Compound  Symmetry  Theory  Volume per atom [Å^3/atom]  lab value
Mg4ZnO4(OH)2  P-3m1  r2SCAN+rVV10  8.8  -
hexagonal AlGa2Y6  P-62m  DFT (r2SCAN)  27.1  -
monoclinic As6CoRh  C2/m  DFT (r2SCAN)  18.2  -
tetragonal CoH5Yb2  I4mm  DFT (r2SCAN)  10.2  -
ScMgPt  Cmcm  DFT (r2SCAN)  18.6  -
Ca5Pd2In  I4/mcm  DFT (r2SCAN)  28.2  -
monoclinic Cs2H4O20P6U3  C2/m  r2SCAN+U  15.8  -
Ti5TaSn2  P-4m2  DFT (r2SCAN)  18.2  -
LiTlDyCl5  C2/c  r2SCAN+rVV10  28.2  -
orthorhombic Ba2BiNa3Sb2Sr  Amm2  r2SCAN+rVV10  34.2  -
cubic CoRuSnTa  F-43m  DFT (r2SCAN)  15.4  -
beta-IrSn4  -  DFT (r2SCAN)  23.2  volume = 22.66 Å³/atom (diffraction)
SrAg2ZnIn  Imm2  DFT (r2SCAN)  23.4  -
Cu8AlSi2  Immm  DFT (r2SCAN)  12.3  -
TiNb2Al2  P4/mbm  DFT (r2SCAN)  17.0  -
cubic PdY4Zn  F-43m  DFT (r2SCAN)  25.8  -
tetragonal AlMn3Ni4  I4/mmm  DFT (r2SCAN)  12.2  -
tetragonal Ag6RaSe4  I4/mmm  DFT (r2SCAN)  23.7  -
monoclinic Hf2MgN6Nb3  C2/m  DFT (r2SCAN)  10.9  -
trigonal AgAu2CaGa2  P-3m1  DFT (r2SCAN)  19.6  -
tetragonal MoTa8  I4/mmm  DFT (r2SCAN)  17.7  -
Ba2Mg3Pt2  C2/m  DFT (r2SCAN)  26.6  -
tetragonal PdPt9V2  P4/mmm  DFT (r2SCAN)  14.9  -
orthorhombic BaCl2O3TeZn  Pnma  DFT (r2SCAN)  21.1  -